| Crystal | Symmetry | Case | Method | Remark | Theoretical E_gap [eV] | measured |
|---|---|---|---|---|---|---|
| TaMoRu4Rh2 | P4/mmm | - | HSE06 | - | 0.0 | - |
| tetragonal ZnSc2InN (zinc scandium indium nitride) | P4/mmm, #123 | lattice fixed to that of MgSc2InN | LDA | - | 0.0 | - |
| W3Mo5 | Im-3m | - | PBEsol | - | 0.0 | - |
| TiSnO4 | Cmmm | on the lattice of HfSnO4 | DD-RSH-CAM | - | 3.8 | - |
| tetragonal YScIn2N4 (yttrium scandium indium nitride) | I-4m2, #119 | +1.5% equibiaxial strain in (001) | r2SCAN | - | 1.6 | - |
| hexagonal intermetallic Ti2RuPtGa2 | P-6m2, #187 | - | LDA | - | 0.0 | - |
| rhombohedral manganese metastannate (MnSnO3) | R-3, #148 | lattice fixed to that of MgSnO3 | HSE06 | - | 2.3 | - |
| Ca3Al2GaSi2NbO14 | C2 | - | r2SCAN | - | 4.4 | - |
| rhombohedral NaScS2 (sodium scandium sulfide) | R-3m, #166 | - | HSE06 | - | 2.7 | - |
| hexagonal intermetallic Zn6InSn | P-6m2, #187 | - | r2SCAN | - | 0.0 | - |
| orthorhombic intermetallic TaPt | Cmcm, #63 | - | HISS | - | 0.0 | TaPt (phase not stated): band gap = 0 eV (a metal, no gap) |
| Ag3VTe4 | P-43m | +1% biaxial strain in the (110) plane | HISS | doubtful: the k-points may have missed a band edge, or a crossing of bands | 1.5 | - |
| monoclinic cesium hydrogen sulfide (CsHS) | P2_1/m, #11 | - | AM05 | - | 3.2 | - |
| triclinic ZnGa2STe2Se | P1, #1 | +1.6% biaxial (100) strain at constant perpendicular cell length | HSE06 | - | 1.7 | - |
| tetragonal Cu2ZnSiO4 | I-4, #82 | - | HSE06 | doubtful | 1.2 | - |
| monoclinic Sr2MgTeO6 | C2/m, #12 | - | HSE06 | - | 4.6 | - |
| tetragonal NbPdSi (niobium palladium silicide) | I4mm, #107 | - | PBEsol | - | 0.0 | - |
| wolframite-type NiMoO4 | P2/c | -2% biaxial strain in the (001) plane | HSE06 | not the ground state | 2.9 | unstrained NiMoO4 (P2/c): band gap = 1.7 eV (polycrystal, 295 K, optical reflectance edge) |
| tetragonal MgAg2GeS4 | I-4, #82 | - | DD-RSH-CAM | - | 2.9 | - |
| trigonal WReS3Te | P3m1, #156 | shear strain of +2.25% between the [0001] and [1-100] directions | rVV10 | - | 0.0 | - |
| cubic silver tetrathiophosphate (Ag3PS4) | P-43m, #215 | - | HSE06 | - | 1.2 | Ag3PS4 (Pmn21): band gap = 2.43 eV (powder, diffuse reflectance) |
| trigonal CsSiO6I | P312, #149 | - | r2SCAN | - | 3.6 | - |
| monoclinic LaYBiSe (lanthanum yttrium bismuth selenide) | Cm, #8 | - | rVV10 | - | 0.0 | - |
| tetragonal intermetallic MnFe2Al3 | P4/mmm, #123 | pressure: 8 GPa | HLE17 | - | 0.0 | - |
| rhombohedral Cd2Hg3Se5 (cadmium mercury selenide) | R3m, #160 | - | PBE0+SOC | - | 0.8 | - |
| monoclinic Cs2NaTaTe2Se2 | C2, #5 | - | HSE06 | - | 2.4 | - |
| tetragonal Be2ZnHgS4 (beryllium zinc mercury sulfide) | P-42m, #111 | +1% biaxial (001) strain at constant perpendicular cell length | r2SCAN | - | 2.3 | - |
| tetragonal intermetallic Ti2Ni | I4/mmm, #139 | +2.4% biaxial (001) strain at constant perpendicular cell length | HSE06 | - | 0.0 | - |
| BaGaH5 | P21 | - | evGW0@r2SCAN | - | 5.3 | - |
| orthorhombic KNa5H4F2 | Cmmm, #65 | - | HSE06 | - | 5.1 | - |
| ScZn2SbSO5 | P1 | - | HSE06 | - | 3.0 | - |
| rhombohedral KBaSrO6I | R3, #146 | - | PBEsol | - | 2.3 | - |